Simulation summary

Within PBEsol, M'-YTaO4 in P2/c, monoclinic (remark: doubtful: it includes the strain energy of another functional's geometry) is found to have a formation energy per atom of -3.39 eV/atom. Experiment gives YTaO4 (P2/c) a formation enthalpy of -2067 kJ/mol, or -3.571 eV/atom (M' monoclinic, powder, 298 K, oxide melt solution calorimetry with literature oxide enthalpies).
Within GLLB-SC, a two-dimensional crystal of W2MoS5Se in Cm, monoclinic (2-layer slab) is found to have a directionally averaged hole effective mass (harmonic mean) of 1.063 m₀.
The (11-20) surface of MgZn2Te3 in P3m1 (8.9 Å film) was studied in r2SCAN+rVV10, where its γ_surf equals 0.42 J/m^2.
Nb substituting for Zr (site 2 of 2) in ZrTiSi2 in Pmc21 (12.5% Nb) was studied in PBEsol, where its electronic DOS in a window of about ±0.4 eV centered on the Fermi energy equals 0.380 states/eV per atom.
Within LDA, a (0001)-oriented surface of t-Te (4.0 Å thick layer) (remark: doubtful: it includes the strain energy of another functional's geometry) is found to have a γ_surf of 0.56 J/m^2.
A neutral Al interstitial in Zr4Al2CN in P-3m1 (32-atom cell) was studied in LDA, where its electronic DOS in a window of about ±0.4 eV centered on the Fermi energy equals 0.366 states/eV per atom.
Within r2SCAN, a (100)-oriented surface of ordered Ge0.25Si0.75 in Pmn2_1, orthorhombic (hydrogen-terminated film, 11.6 Å thick) is found to have a conduction band minimum below the vacuum level of 3.54 eV.
Within PBEsol, a neutral N interstitial in GeSi2N4 in P21/m (28-atom cell, from the pure elements) is found to have an energy of formation of 4.80 eV.
A (010)-oriented surface of ordered In0.6Ga0.4As in Cm, monoclinic (8.5 Å thick layer) was studied in PET-OMAD-S (machine-learned potential), where its γ_surf equals 0.54 J/m^2.
The (001) surface of SnGeO4 in P-421m (6.1 Å film) was studied in MACE-MPA-0 (machine-learned potential), where its γ_surf equals 0.90 J/m^2.
Within PBE, a two-dimensional crystal of HfZrSeS3O2 (with -2% equibiaxial strain applied in the sheet plane) is found to have a unit-cell parameter a of 3.458 Å, a length of lattice vector b of 4.934 Å and a separation of the outermost nuclei along the surface normal of 6.362 Å.
A (010)-oriented surface of CaPtGa in Pnma, orthorhombic (8.8 Å thick layer) was studied in LDA, where its electronic DOS in a window of about ±0.2 eV centered on the Fermi energy equals 0.562 states/eV per atom.
P substituting for N in rock-salt ZrN in Fm-3m (1 in 16) was studied in r2SCAN, where its electronic DOS in a window of about ±0.4 eV centered on the Fermi energy equals 0.319 states/eV per atom.
Within PBE, a neutral Nb-on-Mo antisite in TiNb2MoN4 in P-3m1, trigonal (supercell of 32 atoms) is found to have an electronic DOS in a window of about ±0.4 eV centered on the Fermi energy of 0.389 states/eV per atom.
A C dopant on a N site in spinel Ge3N4 (1 out of 16) was studied in PBEsol, where its ΔE_sub equals 3.26 eV.
A (110)-oriented surface of B3 MgO (21.2 Å thick layer) was studied in MS2 (remark: doubtful: it includes the strain energy of another functional's geometry), where its γ_surf equals 1.49 J/m^2. In experiments on MgO (Fm-3m), the mean surface energy is 1 J/m² (298 K, in vacuum).
Within r2SCAN+D3(BJ), a sheet of CdSnS2 in R3m (2 layers) is found to have an average nearest-neighbor distance of 2.540 Å, a separation of the outermost nuclei along the surface normal of 12.55 Å and a mean interlayer d-spacing of 7.733 Å.
A (111)-oriented surface of ThTl3 in Pm-3m, cubic (11.0 Å thick layer) was studied in optB86b-vdW (remark: doubtful), where its electronic DOS in a window of about ±0.2 eV centered on the Fermi energy equals 0.453 states/eV per atom.
Within PBE+D3(BJ), a sheet of HfSTe in P3m1 (1 layer) is found to have an electronic DOS in a window of about ±0.2 eV centered on the Fermi energy of 0.222 states/eV per atom.
Within PBE, Mg3CdZn2O6 in P3m1, trigonal is found to have a unit-cell parameter a of 3.343 Å and a lattice constant c of 16.11 Å.
PtNiCuAl2 in P3m1, trigonal was studied in PBEsol, where its average volume per atom equals 14.3 Å3/atom.
Within r2SCAN, TaNb3PN3 in Pm (remark: doubtful: the average over energy may be far from the value at the Fermi level itself, and can even change the other way) is found to have an electronic DOS in a window of about ±0.4 eV centered on the Fermi energy of 0.125 states/eV per atom.
Within r2SCAN, a neutral Sn-on-Ge antisite (site 1 of 6) in SnSi2Ge3 in P3m1 (48-atom cell) is found to have an average outward displacement of the defect's nearest neighbors of 0.116 Å and a largest displacement of a host atom of 0.144 Å.
Within HSE06@PBE, a (11-20)-oriented surface of ordered Mg0.5Hg0.5S in R3m, rhombohedral (4.1 Å thick layer) is found to have a calculated minimum vertical band gap of 3.755 eV.
A (010)-oriented surface of ordered Ba0.5Sr0.5 in Cmmm, orthorhombic (16.8 Å thick layer) was studied in MACE-MPA-0 (machine-learned potential), where its γ_surf equals 0.26 J/m^2.
Within LDA, Pb substituting for Ag in AgAuF4 in Fmmm (1 in 4) (remark: doubtful) is found to have a M_tot per cell of 0.325 μB and a max. atomic spin moment m_s of 0.052 μB.
Within PBE, ordered Mg0.5Cd0.25Zn0.25O in P3m1, trigonal is found to have an average volume per atom of 13.4 Å3/atom.
A two-dimensional crystal of hexagonal GaS (layer number N = 1) was studied in HSE06@PBE, where its calculated E_g equals 3.34 eV. In experiments on GaS (beta-GaS, hexagonal layered, P63/mmc), the band gap is 2.44 eV (few layers, 10.3 nm, spectroscopic imaging ellipsometry).
A neutral Se vacancy in a sheet of GaSe (36-atom cell) was studied in HSE06@PBE (remark: doubtful: differences from other cells or methods may come from unequal k-meshes, smearings or other settings), where its calculated largest energy gap near the Fermi level equals 1.181 eV and its calculated E_gap (HOMO-LUMO) equals 1.181 eV.
A (100)-oriented surface of TiNiSi2 in Pmn2_1, orthorhombic (7.6 Å thick layer) was studied in PBE, where its electronic DOS in a window of about ±0.2 eV centered on the Fermi energy equals 0.474 states/eV per atom.
A Cu dopant on a Mg site (site 3 of 3) in LiMg7 in P-6m2, hexagonal (1-in-21 doping, with +0.5% equibiaxial strain parallel to (0001)) was studied in SevenNet-0 (machine-learned potential), where its ΔE_sub equals 0.21 eV.
A neutral Si-on-Co antisite in LaCoSi in P4/nmm, tetragonal (24-atom cell, chemical potentials of the pure elements) was studied in PBEsol, where its energy of formation equals 0.95 eV.